Calculated properties

- Ba2FeNiF8 (Cm): PBEsol enthalpy of formation -2.85 eV per atom
- Cd2TeSe (P-4m2): PET-OMAD-S (machine-learned potential) compression modulus 45 GPa
- InGaSbBi (R3m), (11-20) surface, 9.1 Å film: LDA surface formation energy 0.46 J/m2
- MoSSe (P3m1), Sb atom occupying a Mo lattice site (SbMo) (site 4 of 4), 8.33% Sb: rev-vdW-DF2 (remark: doubtful) total spin moment ms of the cell 0.222 μ_B, largest single-site spin moment (m_max) 0.081 μ_B
- Pb3ZrTi2O9 (Pmm2), neutral missing O atom (VO) (site 5 of 6), 30-atom cell: PBE mean radial displacement of the defect's first coordination shell (positive outward) 0.006 angstrom, largest displacement of a host atom 0.146 angstrom
- HfPtSi (Pnma): r²SCAN cell parameter a 6.562 angstrom, lattice constant b 3.882 angstrom, cell length c 7.518 angstrom [lab value: a = 6.549, b = 3.883, c = 7.506 Å (powder XRD, on the paper's own axes)]
- LiYS2(11-20) surface (R-3m), 5.8 Å film: PBEsol E_vac − E_VBM 4.45 eV
- ZnTe: LDA (remark: doubtful) ⟨ε∞⟩ 9.172, long-wavelength index of refraction (isotropic average) 3.029 [lab value: electronic permittivity = 7.28, refractive index = 3.06 (zincblende, single crystal, at 589 nm, 298 K)]
- MgAg (R-3m): PBE (remark: doubtful) average electron speed at the Fermi level 11.17 10⁵ m/s
- cotunnite (PbCl2) (Pnma), (100) facet, 15.1 Å film: PBEsol electron affinity 2.89 eV
- AuCuSn2(11-20) surface (P-3m1), 4.2 Å film: RPBE theoretical VBM–CBM gap 0.00 eV
- TiSnS2Se2 (P3m1), Cl atom occupying a S lattice site (ClS) (next to 3 Sn), 1 in 8: r²SCAN+rVV10 (remark: doubtful) total spin moment ms of the cell 0.333 μ_B, largest single-site spin moment (m_max) 0.123 μ_B
- tungstenite (WS2) (P63/mmc), two-dimensional (2D) nanosheet, 2 layers: LDA electron affinity 4.17 eV [lab value: WS2 (R3m): electron affinity = 3.62 eV (film, 1 layer, inverse photoemission with UPS)]
- Sc2FeO3S (P-6m2), Se atom occupying a S lattice site (SeS), 1 in 4: PBEsol density of states within about 0.4 eV of the Fermi energy 0.269 states/eV per atom, DOS spin polarization near EF -69.30 %, total spin moment ms of the cell 15.15 μ_B, largest single-site spin moment (m_max) 3.447 μ_B
- Fe4SbAs (P4mm), neutral missing Fe atom (VFe) (next to 4 As, 4 Fe and 1 Sb), 24-atom cell, from the pure elements: PBEsol formation energy E_f -0.08 eV
- baddeleyite-type TiO2 (P21/c), (100) surface, 9.4 Å film: PBE E_vac − E_VBM 7.60 eV [lab value: TiO2 (anatase, I41/amd): ionisation energy = 7.3 eV (valence band maximum relative to vacuum)]
- Pb2TiSnO6 (I4mm), F atom occupying an O lattice site (FO) (next to 1 Sn), 8.33% F: PBE cell parameter a 5.527 angstrom, cell length c 10.13 angstrom, mean separation between the doped site and its nearest neighbour (NN) 2.243 angstrom, relative variation of the volume per atom 3.854 %
- Mo2SSe3 (P3m1), Sb atom occupying a Se lattice site (SbSe) (site 1 of 3), 1 in 12: PBE+D3(BJ) (remark: doubtful) total spin moment ms of the cell 0.473 μ_B, largest single-site spin moment (m_max) 0.058 μ_B
- NbMoSe4 (P-6m2), neutral missing Se atom (VSe) (next to 3 Mo), 24-atom cell: rev-vdW-DF2 density of states within about 0.4 eV of the Fermi energy 0.520 states/eV per atom
- V2N3 (P-3m1), Mn atom occupying a vanadium lattice site (Mn_V), 1 in 14: PBEsol (remark: doubtful) density of states within about 0.4 eV of the Fermi energy 0.455 states/eV per atom
- rhombohedral In2O3(0001) surface, 7.3 Å film: HSE06@PBE theoretical VBM–CBM gap 2.96 eV [lab value: bulk In2O3 (corundum (α), R-3c): optical gap = 3.7 eV]
- Pb2SSe(100) surface (P4/nmm), 4.3 Å film: PBEsol electron affinity 3.24 eV
- SnSi3Ge4 (P-43m), neutral Ge vacancy, 32-atom cell, from the pure elements: r²SCAN formation energy E_f 2.43 eV
- LaYO3 (P1), neutral missing O atom (VO) (site 7 of 9), 30-atom cell: HSE06@PBE theoretical maximum bandgap in the neighbourhood of the Fermi energy 3.659 eV, theoretical occupied-unoccupied gap 1.284 eV